{"formula": "monoclinic LiCrPO4", "sg": "P21/m", "xc": "r2SCAN+U+rVV10", "largest atom-resolved magnetic moment [μB]": 3.10, "saturation magnetic polarisation J_s [T]": 0.00, "magnetic energy difference ΔE = E_other − E_FM (lowest-energy other order) [meV per magnetic atom]": -61}
{"formula": "chalcopyrite silver indium telluride", "measured": "smallest direct gap 1.12 eV (300 K, absorption), density 6.12 g/cm³ (chalcopyrite, X-ray)", "xc": "HSE06", "theoretical minimum direct band gap [eV]": 0.99, "theoretical density [g/cc]": 5.80, "E_hull (compound itself excluded from the hull) [meV per atom]": -60}
{"formula": "orthorhombic Pa2Sc2ZrPt5", "sg": "Cmcm", "case": "no spin", "xc": "r2SCAN", "theoretical density [g/cc]": 13.27, "crystal binding energy relative to isolated atoms [eV atom⁻¹]": 6.65, "Fermi-level density of states [per eV per atom]": 0.937}
{"formula": "hexagonal NbHTe2", "sg": "P63/mmc", "xc": "r2SCAN+rVV10", "magnetization M [μB per atom]": 0.00}
{"formula": "ScAuSi", "sg": "P-6m2", "measured": "volume 17.42 Å³/atom (diffraction)", "xc": "r2SCAN+rVV10", "atomic volume [Å^3/atom]": 17.5}
{"formula": "rhombohedral Ca2PbSnO6", "sg": "R3", "case": "no spin", "xc": "r2SCAN", "atomic volume [Å^3/atom]": 13.9}
{"formula": "rhombohedral Na5Ag2Cl7", "sg": "R-3m", "xc": "r2SCAN+rVV10", "formation energy per atom [eV atom⁻¹]": -1.72}
{"formula": "tetragonal NaAuBi", "sg": "P4/nmm", "xc": "r2SCAN", "atomic volume [Å^3/atom]": 25.8}
{"formula": "orthorhombic Na5Hg2", "sg": "Ibam", "xc": "PBE", "theoretical density [g/cc]": 4.06, "E_hull (compound itself excluded from the hull) [meV per atom]": 4, "crystal binding energy relative to isolated atoms [eV atom⁻¹]": 1.00, "Fermi-level density of states [per eV per atom]": 0.39}
{"formula": "Ag3Co2F7", "sg": "P1", "xc": "r2SCANh", "r²SCANh bandgap E_g [eV]": 1.77, "E_g,dir − E_g (r2SCANh) [eV]": 0.00}
{"formula": "cubic Mn3IrSi", "sg": "P213", "xc": "r2SCAN", "magnetization M [μB per atom]": 0.68}
{"formula": "K2S3O10", "sg": "C2", "xc": "HSE06", "theoretical bandgap [eV]": 7.22}